PBEsol predicts that LiZn [Pm-3m] has a density of 4.257 g/cm³ and a unit-cell edge length a of 3.044 Å. r²SCAN predicts that NbNCl [Pmn2$_1$] has a density of 3.880 g/cm³, an average distance from each atom to its closest neighbor of 2.074 Å, a unit-cell edge length a of 3.119 Å, a unit-cell parameter b of 7.658 Å, a c-axis length of 5.102 Å and an average distance from the Cl site to its 2 nearest neighbors of 2.501 Å. PBE predicts that Pt$_3$Zn$_2$Al [P4/mmm] has a density of 14.10 g/cm³, an average distance from each atom to its closest neighbor of 2.660 Å, a unit-cell edge length a of 2.859 Å, a c-axis length of 10.71 Å and an average distance from the Pt site to its first coordination shell of 2.828 Å. PBE gives Ni$_6$InSn [P4/mmm] a density of 9.340 g/cm³, an average distance from each atom to its closest neighbor of 2.632 Å, a unit-cell edge length a of 3.735 Å, a c-axis length of 7.465 Å and an average distance from the Ni site to its 12 nearest neighbors of 2.640 Å. r2SCAN+D3(BJ) gives Al$_8$Te$_2$Se$_3$S$_3$ [Cm] a density of 3.299 g/cm³, an average distance from each atom to its closest neighbor of 2.422 Å, a unit-cell edge length a of 16.66 Å, a unit-cell parameter b of 3.764 Å, a c-axis length of 12.97 Å and a conventional unit cell angle β of 95.97 deg. PBEsol predicts that fluorite-type SrCl2 [Fm-3m] (started as Pbcn) has a density of 3.196 g/cm³, an average distance from each atom to its closest neighbor of 2.990 Å, a unit-cell edge length a of 6.906 Å and a closest interatomic contact involving strontium of 2.990 Å. Measurements on SrCl2 (Fm-3m) find a density of 3.052 g/cm³ (fluorite, 300 K, X-ray density) and a = 6.977 Å (fluorite type). PBEsol predicts that Al$_4$PSb$_3$ [P$\bar{4}$m2] has a density of 3.896 g/cm³, an average distance from each atom to its closest neighbor of 2.573 Å, a unit-cell edge length a of 4.239 Å, a c-axis length of 11.96 Å and an average distance from the Al site to its 4 nearest neighbors of 2.597 Å. PBE+D3(BJ) predicts that ScSbSTe$_2$ [R3m] has a density of 5.726 g/cm³, an average distance from each atom to its closest neighbor of 2.803 Å, a unit-cell edge length a of 3.990 Å, a c-axis length of 28.65 Å and an average distance from the Sc site to its 6 nearest neighbors of 2.767 Å. PBE predicts that RuPt$_2$Te$_6$ [C2/m] has a density of 9.133 g/cm³, an average distance from each atom to its closest neighbor of 2.671 Å, a unit-cell edge length a of 21.07 Å, a unit-cell parameter b of 4.004 Å, a c-axis length of 5.418 Å and a conventional unit cell angle β of 90.13 deg. PBEsol gives wurtzite GaP [P6$_3$mc] a density of 4.163 g/cm³, an average distance from each atom to its closest neighbor of 2.352 Å, a unit-cell edge length a of 3.832 Å, a c-axis length of 6.316 Å and an average distance from the Ga site to its 4 nearest neighbors of 2.354 Å. In the lab, GaP (P63mc) shows a = 3.839, c = 6.34 Å (nanostructure, powder X-ray diffraction). In the lab, GaP (sphalerite, F-43m) shows a density of 4131 kg/m³. PBEsol gives NaCl-type SnS a density of 5.294 g/cm³, an average distance from each atom to its closest neighbor of 2.870 Å, a unit-cell edge length a of 5.740 Å and an average distance from the S site to its 6 nearest neighbors of 2.870 Å. Measurements on it find a = 5.8 Å (NaCl type, 298 K). Measurements on SnS (orthorhombic, Pnma) find a density of 5.08 g/cm³. PBEsol predicts that ScTaO$_4$ [P2$_1$] has a density of 7.425 g/cm³, an average distance from each atom to its closest neighbor of 2.013 Å, a unit-cell edge length a of 4.999 Å, a unit-cell parameter b of 5.059 Å, a c-axis length of 5.202 Å and a conventional unit cell angle β of 99.71 deg. r²SCAN gives Ag$_2$CuSn$_3$ [P6$_3$/mmc] a density of 8.142 g/cm³, an average distance from each atom to its closest neighbor of 2.710 Å, a unit-cell edge length a of 4.284 Å, a c-axis length of 16.31 Å and an average distance from the Ag site to its 8 nearest neighbors of 2.844 Å. rev-vdW-DF2 gives GeSb$_2$S$_4$ [R$\bar{3}$m] a density of 4.718 g/cm³, an average distance from each atom to its closest neighbor of 2.550 Å, a unit-cell edge length a of 3.484 Å, a c-axis length of 44.65 Å and a closest interatomic contact involving germanium of 2.446 Å. r²SCAN gives Hg$_5$SeTe$_4$ [I4/mmm] a density of 9.595 g/cm³, an average distance from each atom to its closest neighbor of 2.933 Å, a unit-cell edge length a of 4.259 Å, a c-axis length of 30.39 Å and an average distance from the Hg site to its 6 nearest neighbors of 3.021 Å. PBE predicts that κ-carbide Fe$_3$AlC has a density of 6.487 g/cm³, an average distance from each atom to its closest neighbor of 2.032 Å, a unit-cell edge length a of 3.753 Å and an average distance from the Fe site to its 2 nearest neighbors of 1.877 Å. Measurements on it find a = 3.758 Å (CaTiO3 type).